Calculated properties

DFT-HSE06 run on Cu3AgSnP10 (space group R3m) finished: volume per atom = 19.4 Å3/atom
DFT-r2SCAN run on TiW2C3 (space group P6_3/mmc) finished: volume per atom = 10.2 Å3/atom
r²SCAN+U run on perovskite YTiO3 (space group Pnma) finished: volume per atom = 11.6 Å3/atom; vs experiment: volume = 11.47 Å³/atom (127 K, diffraction)
DFT-HSE06 run on LaY7O12 (space group C2/c) finished: volume per atom = 15.2 Å3/atom
DFT-r2SCAN run on Tl2O3 (space group Ia-3), no spin finished: volume per atom = 14.9 Å3/atom; vs experiment: Tl2O3 (Ia-3): volume = 14.61 Å³/atom (diffraction)
DFT-HSE06 run on Cu9Cd3SnSb3S13 (space group R3c) finished: volume per atom = 20.9 Å3/atom
r²SCAN+rVV10 run on NbV2 (space group Fd-3m) finished: volume per atom = 15.0 Å3/atom
HSE06+D3 run on BONH2 (space group P-1) finished: volume per atom = 8.3 Å3/atom
PBE0 run on LuHgF5 (space group P63/m) finished: volume per atom = 19.8 Å3/atom
DFT-r2SCAN run on CsCuPTe2Se (space group P2_1/c) finished: volume per atom = 33.0 Å3/atom
DFT-r2SCAN run on InPb (space group I4_1md) finished: volume per atom = 30.0 Å3/atom
DFT-PBEsol run on Zr4Pd2O (space group Fd-3m) finished: volume per atom = 17.0 Å3/atom; vs experiment: volume = 17.24 Å³/atom (diffraction)
DFT-HSE06 run on SnGe3Si4 (space group I-42m) finished: volume per atom = 22.7 Å3/atom
DFT-r2SCAN run on Li4Al8Nb3VN16 (space group P21) finished: volume per atom = 11.1 Å3/atom
DFT-r2SCAN run on Hf2Co2SnSb (space group I-42d) finished: volume per atom = 18.6 Å3/atom
r²SCAN+U run on BeAlCrO4 (space group Pnma) finished: volume per atom = 8.6 Å3/atom